We ran DFT (LDA) on Ag4Al5 (P-1) and found that its N(E) within ~0.2 eV of EF is 0.297 states/eV per atom.
We ran DFT-PBEsol on NiCr2TiO6 (R3) and found that its bulk modulus B is 223 GPa.
We ran DFT-PBEsol on HfRhP (Pnma) and found that its N(E) within ~0.4 eV of EF is 0.225 states/eV per atom, its Hill-averaged shear modulus GH is 115.6 GPa, its VRH-averaged elastic modulus E is 296.5 GPa, its Poisson's ratio (Hill) is 0.282, its longitudinal sound velocity vl (polycrystalline) is 5.688 km/s and its transverse wave speed cT in a polycrystalline solid is 3.133 km/s.
We ran DFT-r2SCAN on UReB3 (P63/mmc) (+2.4% biaxial strain in the (0001) plane) and found that its lattice parameter a is 5.183 Å, its lattice parameter c is 5.043 Å, its mass density is 12.93 g cm⁻³, its mean nearest-neighbour (NN) spacing is 2.048 Å, its shortest U nearest-neighbour distance is 2.636 Å and its d_max from U to its first coordination shell is 2.717 Å. Experiment gives unstrained UReB3 (P63/mmc) a = 5.083, c = 5.095 Å (diffraction).
When Ag8CuSb3 (P3m1) is calculated with HISS (remark: doubtful), the N(E) within ~0.4 eV of EF is 0.281 states/eV per atom.
When YFe2GeP (I4mm) (+2.4% uniaxial strain along [110], other dimensions held) is calculated with DFT-r2SCAN, the N(E) within ~0.2 eV of EF is 0.503 states/eV per atom, the E_strain is 7.899 meV/atom and the longitudinal stress in uniaxial tension (+) or compression (−) is 7.122 GPa.
When AgCl (R3m) is calculated with DD-r2SCANH, the calculated lowest direct bandgap is 3.453 eV. Experimentally, AgCl (Fm-3m) has a smallest direct gap of 5.1 eV (roughly, at an unstated temperature, from the absorption edge).
When SF6 (Im-3m) (at 6 GPa) is calculated with RS-DDH, the calculated lowest direct bandgap is 13.26 eV.
When KDyTe2 (R-3m) is calculated with DFT-PBEsol, the mass density is 5.510 g cm⁻³, the mean nearest-neighbour (NN) spacing is 3.173 Å, the lattice parameter a is 4.418 Å, the lattice parameter c is 24.43 Å and the average distance from the Dy site to its 6 nearest neighbors is 3.072 Å.
We ran DFT-PBEsol on NpAsTe (P4/nmm) (+3% uniaxial strain along [001]) and found that its volume per atom is 24.1 Å³ per atom.
When AlGaMgO4 (R3m) is calculated with DFT (LDA), the calculated bandgap is 2.97 eV.
When PtPdSi2 (P21/m) (+3.6% biaxial strain in the (010) plane) is calculated with DFT-r2SCAN (remark: doubtful), the E_strain is 23.84 meV/atom.
When YHg2Al2 (I4/mmm) is calculated with GAM, the calculated bandgap is 0.00 eV.
When VAu4 (C2/m) (+2.4% shear strain between [010] and [100]) is calculated with DFT-HSE06 (remark: doubtful: the result may have an error that comes from the set-up or the analysis), the largest single-site spin moment (m_max) is 2.558 Bohr magnetons. In experiments on unstrained VAu4 (I4/m), the ordered moment is 1 μB (for V, pulsed-field magnetization).
We ran SOGGA on BaAg2IrF8 (P2/m) (+4.5% biaxial strain in the (100) plane) and found that its net magnetization is 0.08 μ_B/atom.
When La3YAu4Pb4 (C2/m) is calculated with r2SCAN+SOC (remark: doubtful: it includes the strain energy of another functional's geometry), the E_f is -0.78 eV per atom.